## CuGaTeS (Cc), +2% biaxial strain in the (001) plane, other dimensions held
DFT (PBEsol) results
average in-plane stress (tensile positive): 2.711 GPa

## CuZr2Sb3 (P-4m2)
r2SCAN+rVV10 results
average volume per atom: 22.0 A^3/atom
lab value: volume = 22.51 Å³/atom (diffraction)

## intermetallic Co4CuRhAl2 (No. 65)
PBEsol+DMFT results
calculated band gap: 0.00 eV

## Ba5V5O14 (barium vanadium oxide) (No. 164), pressurized to 4 GPa
DFT (PBEsol) results
density of states within about 0.4 eV of the Fermi energy: 0.386 states/eV per atom
near-EF spin polarization: 48.19 %
largest single-site spin moment (m_max): 1.549 μ_B

## intermetallic MnNbCo4 (No. 216)
DFT (r2SCAN) results
density of states within about 0.2 eV of the Fermi energy: 0.875 states/eV per atom
near-EF spin polarization: -42.86 %
largest single-site spin moment (m_max): 3.639 μ_B

## Nb2VN3 (Cm), +2.4% uniaxial strain along [100], other dimensions held
TPSS results
density of states within about 0.4 eV of the Fermi energy: 0.287 states/eV per atom

## Sc2GaAlN4 (scandium gallium aluminum nitride) (No. 82), ε_[110] = -1.5%, uniaxial
evGW0@r2SCAN results
calculated band gap: 4.13 eV

## intermetallic Ni4Cu3Zn (No. 139), -0.8% (100) biaxial strain
WC results
remark: doubtful: the average over energy may be far from the value at the Fermi level itself, and can even change the other way
density of states within about 0.2 eV of the Fermi energy: 1.238 states/eV per atom